formula & symmetry & system & functional & remark & result & experiment \\
\hline
GeSb$_{2}$Se$_{4}$ & #160 & - & LDA & - & calculated largest spacing between adjacent energy levels near the Fermi level 0.205 eV; calculated ε(lowest unoccupied) − ε(highest occupied) 0.205 eV & - \\
Ta$_{3}$ZrC$_{4}$ & #221 & neutral tantalum vacancy defect, calculated in a cell of 32 atoms & AM05 & - & density of electronic states g(E) within roughly 0.4 eV on either side of the Fermi level 0.259 states/eV per atom & - \\
BaZrO3 & I4/mcm & - & PBE & - & calculated largest spacing between adjacent energy levels near the Fermi level 3.175 eV; calculated ε(lowest unoccupied) − ε(highest occupied) 3.175 eV & BaZrO3 (perovskite, Pm-3m): band gap 5.0 eV (powder, optical spectroscopy) \\
scheelite-type ZrGeO$_{4}$ (001) & - & film 10.5 angstroms in thickness & SevenNet-l3i5 (machine-learned potential) & - & specific surface energy 0.9 J/m^2 & - \\
Fe3Ni2 & C2/m & (100) surface, 5.7 Å film & PBEsol & - & density of electronic states g(E) within roughly 0.2 eV on either side of the Fermi level 1.109 states/eV per atom; spin polarisation in the vicinity of the Fermi level -58.55 %; maximum local spin moment 2.666 μB & - \\
CdMg$_{4}$S$_{5}$ & #160 & iodine atom occupying a sulfur lattice site (site 1 of 5), 6.67% I substitution & B3LYP & - & calculated largest spacing between adjacent energy levels near the Fermi level 2.635 eV; calculated ε(lowest unoccupied) − ε(highest occupied) 0.000 eV & - \\
AlLiO$_{2}$ (001) & #92 & film 7.8 angstroms in thickness & revTPSS & - & CBM depth below vacuum 2.3 eV & - \\
Mo$_{5}$Ti$_{2}$ & #69 & tantalum atom occupying a molybdenum lattice site (next to 6 Mo and 2 Ti), 20% Ta substitution & PBEsol & - & density of electronic states g(E) within roughly 0.4 eV on either side of the Fermi level 0.954 states/eV per atom & - \\
MgSiO$_{3}$ (001) & #12 & film 16.7 angstroms in thickness & PBE & - & specific surface energy 1.5 J/m^2 & - \\
SnSi$_{2}$CGe$_{2}$ & #44 & - & vdW-DF-cx & - & density of electronic states g(E) within roughly 0.2 eV on either side of the Fermi level 0.226 states/eV per atom & - \\
Cs4HfZrIBr11 & Cm & - & r2SCAN & doubtful & average electron effective mass 1.99 mₑ & - \\
CoPdOSe & #160 & - & LDA & - & calculated bandgap 0.0 eV & - \\
AlGaSbAs & #8 & - & PBE & - & density ρ 4.562 g/cm^3; average nearest-neighbor distance 2.543 angstrom; a 13.99 angstrom; cell length b 4.235 angstrom; c 7.324 angstrom; lattice angle β of the conventional cell 100.1 ° & - \\
MoSeTe & #186 & - & PET-OMAD-S+D3(BJ) (machine-learned potential) & - & Voigt–Reuss–Hill shear modulus 48.65 GPa; Hill-averaged Young's modulus 122.0 GPa; single-crystal elastic constant C11 176.0 GPa; single-crystal elastic constant C12 47.57 GPa; single-crystal elastic constant C13 40.80 GPa; single-crystal elastic constant C33 138.6 GPa & - \\
NiTiSi$_{4}$ (11-20) & #166 & film 7.3 angstroms in thickness & PBE & - & specific surface energy 1.4 J/m^2 & - \\
GeSi$_{3}$ (110) & #51 & H-terminated 6.9 Å slab & HSE06@PBE & - & calculated bandgap 2.5 eV & - \\
IrNbTa$_{2}$ & #225 & palladium atom occupying an iridium lattice site, 25% Pd substitution & SCAN & - & density of electronic states g(E) within roughly 0.4 eV on either side of the Fermi level 0.575 states/eV per atom & - \\
In$_{2}$NP & #160 & neutral nitrogen vacancy defect, 28-atom cell, chemical potentials of the pure elements & PBE & - & E$_{form}$ 0.2 eV & - \\
ZnCdMg$_{2}$O$_{4}$ & #25 & neutral zinc vacancy defect, 32-atom cell, chemical potentials of the pure elements & SevenNet-l3i5+D3(BJ) (machine-learned potential) & - & E$_{form}$ 3.6 eV & - \\
VTaLi$_{2}$O$_{6}$ & #146 & - & LDA & - & formation energy from the elements -2.8 eV/atom & - \\
Li$_{2}$HCl (11-20) & #166 & film 8.3 angstroms in thickness & PET-MAD-S 1.6 (machine-learned potential) & - & specific surface energy 0.3 J/m^2 & - \\
cubic SrF2 & Fm-3m & (111) surface, 6.6 Å film & PBEsol & - & specific surface energy 0.4 J/m^2 & surface energy 0.356 J/m² (single crystal, (111) face, cleavage) \\
WRuO4 & Cmmm & (010) surface, 10.3 Å film & vdW-DF-C09 & - & density of electronic states g(E) within roughly 0.2 eV on either side of the Fermi level 0.445 states/eV per atom & - \\
Rb$_{3}$CsCl$_{4}$ & #229 & - & PBEsol & - & ε$_{∞}$ (isotropic average) 2.807; direction-averaged n(0) 1.675; birefringence n$_{∥}$ − n$_{⊥}$ relative to the optic axis 0.000 & - \\